{"compound": "Ba2F2NiO2", "space_group": "I4/mmm", "method": "DFT (r2SCAN)", "atomic volume [A^3/atom]": 16.6}
{"compound": "Ag5Sc", "space_group": "C2/m", "system": "+2% biaxial strain in the (010) plane", "method": "HSEsol", "atomic volume [A^3/atom]": 17.6}
{"compound": "InLaPd2", "space_group": "R-3m", "method": "DFT (PBEsol)", "atomic volume [A^3/atom]": 21.5, "experimental value": "InLaPd2 (P63/mmc): volume = 21.84 Å³/atom (293 K, diffraction)"}
{"compound": "ordered In0.625Al0.375P0.5Sb0.5", "space_group": "R3m", "method": "DFT (PBEsol)", "atomic volume [A^3/atom]": 27.8}
{"compound": "Ba2IrPtSe6", "space_group": "Fm-3m", "method": "DFT (PBEsol)", "atomic volume [A^3/atom]": 24.9}
{"compound": "Hf2Se3", "space_group": "C2/m", "method": "HSE12", "atomic volume [A^3/atom]": 22.3}
{"compound": "Sc2SnSb", "space_group": "Cmcm", "method": "MACE-MPA-0 (machine-learned potential)", "atomic volume [A^3/atom]": 24.7}
{"compound": "C13H11Br2N2Sb", "space_group": "Cm", "system": "+0.8% biaxial strain in the (001) plane", "method": "DFT (PBEsol)", "atomic volume [A^3/atom]": 13.3, "experimental value": "unstrained C13H11Br2N2Sb (Cm): volume = 12.23 Å³/atom (120 K, diffraction)"}
{"compound": "C4H5N3O5", "space_group": "P-1", "method": "HSE06+D3(BJ)", "atomic volume [A^3/atom]": 9.9, "experimental value": "volume = 9.84 Å³/atom (170 K, diffraction)"}
{"compound": "C4N4NbTa6W", "space_group": "Fmm2", "system": "+1% uniaxial strain along [010]", "method": "DFT (r2SCAN)", "atomic volume [A^3/atom]": 11.1}
{"compound": "dibarium trisilicate", "space_group": "P21", "method": "DFT (r2SCAN)", "atomic volume [A^3/atom]": 15.7, "experimental value": "volume = 15.67 Å³/atom (diffraction)"}
{"compound": "NiRh3", "space_group": "P63/mmc", "system": "at 8 GPa", "method": "DFT (PBEsol)", "atomic volume [A^3/atom]": 12.6}
{"compound": "Al6CrTa", "space_group": "P4/mmm", "method": "DFT-LDA", "atomic volume [A^3/atom]": 14.5}
{"compound": "ordered CdSe0.5Te0.5", "space_group": "Pmn21", "method": "DFT (r2SCAN)", "atomic volume [A^3/atom]": 31.9}
{"compound": "Co2Ga3Zr3", "space_group": "P-62m", "method": "DFT (r2SCAN)", "atomic volume [A^3/atom]": 16.6}
{"compound": "AlCo5MoPt", "space_group": "Amm2", "method": "DFT (PBEsol)", "atomic volume [A^3/atom]": 11.7}
{"compound": "BaPd2Si", "space_group": "P63/mmc", "method": "DFT (PBEsol)", "atomic volume [A^3/atom]": 22.1}
{"compound": "NbVTi2O8", "space_group": "C222", "method": "DFT (PBEsol)", "atomic volume [A^3/atom]": 11.6}
{"compound": "Al2Cu2InSc2Sn", "space_group": "Cmmm", "system": "+0.75% biaxial strain in the (100) plane", "method": "hybrid DFT (HSE06)", "atomic volume [A^3/atom]": 18.3}
{"compound": "BaGa2GeO6", "space_group": "R3", "system": "R3 order with 67% unlike pairs", "method": "DFT (r2SCAN)", "atomic volume [A^3/atom]": 14.0}
{"compound": "GeO4W", "space_group": "P-421m", "method": "DFT (PBEsol)", "atomic volume [A^3/atom]": 10.5}
{"compound": "NdCo2Cd", "space_group": "Pmma", "method": "DFT (r2SCAN)", "remark": "doubtful", "atomic volume [A^3/atom]": 18.9}
{"compound": "LuNb2Al4", "space_group": "I4/mmm", "method": "vdW-DF2", "atomic volume [A^3/atom]": 19.0}
{"compound": "Ag2CeN2", "space_group": "P-3m1", "system": "-1.2% biaxial strain in the (0001) plane", "method": "r²SCAN-L", "atomic volume [A^3/atom]": 15.2}